First-principles data

Compound & Space group & System & measured & Method & Remark & ΔHf [eV per atom] \\
\hline
HfCrTiN3 & Imm2 & - & - & DFT-PBE & doubtful: it includes the strain energy of another functional's geometry & -1.42 \\
Sn2CdSeTe2 & P3m1 & - & - & SevenNet-0 (machine-learned potential) & - & -0.37 \\
AgIn₂ & I4/mmm & - & - & DFT-PBEsol & - & 0.01 \\
VHf2Se6 & P-3m1 & - & - & DFT-PBEsol & doubtful: it includes the strain energy of another functional's geometry & -1.07 \\
InSbSe₂Te & R3m & - & - & SevenNet-0+D3(BJ) (machine-learned potential) & - & -0.35 \\
ScMnB3C & Pbam & - & - & DFT-PBE & - & -0.49 \\
Ru₄GeSi & P6̄m2 & - & - & DFT-PBEsol & doubtful: it includes the strain energy of another functional's geometry & -0.03 \\
TiO₂ & P3₂21 & - & TiO2 (P42/mnm): formation enthalpy -943.9 kJ/mol (298 K, CODATA review of thermochemical data) & DFT-r2SCAN & doubtful: it includes the strain energy of another functional's geometry & -3.22 \\
GeBi2Sb2Te7 & P-3m1 & - & - & rev-vdW-DF2 & - & -0.17 \\
In₆P₂AsSb₃ & Pmm2 & - & - & PBE+D4 & - & -0.09 \\
wurtz-stannite AgCd₂GaS₄ & - & - & - & DFT-r2SCAN & - & -0.72 \\
Cs₂Co₂Zn₄O₇ & P4₂/mnm & - & - & PBE+U & - & -1.51 \\
TiPd₂Hg & Fm3̄m & - & - & MS2 & doubtful: it includes the strain energy of another functional's geometry & -0.46 \\
GaInSb₂ & C2/m & - & - & DFT-PBE & - & 0.02 \\
WTi₃N₄ & P3̄m1 & - & - & PET-OMAD-S (machine-learned potential) & - & -1.38 \\
BiScO₃ & R3m & - & - & DFT-PBEsol & doubtful: it includes the strain energy of another functional's geometry & -2.37 \\
Ti₄CrFe₂Ir & R3m & - & - & DFT-r2SCAN & doubtful: it includes the strain energy of another functional's geometry & -0.38 \\
Pb₃C₂Ge & I4̄m2 & - & - & DFT-r2SCAN & doubtful: it includes the strain energy of another functional's geometry & 1.11 \\
LaLu3S4 & Pm-3m & - & - & SevenNet-0 (machine-learned potential) & - & -1.90 \\
ScAl3O6 & P-3m1 & - & - & DFT-PBE & - & -3.07 \\
Pb2Sn2TeSSe2 & P4/mmm & - & - & DFT-r2SCAN & - & -0.47 \\
Li₃Mn₃SbO₈ & C2/m & - & - & LAK & doubtful: it includes the strain energy of another functional's geometry & -2.09 \\
Ge₃Hf₃N₈ & P6̄ & - & - & PET-OMat-S (machine-learned potential) & - & -0.75 \\
Nb₂S₃Se & - & freestanding sheet & - & DFT-PBEsol & - & -1.06 \\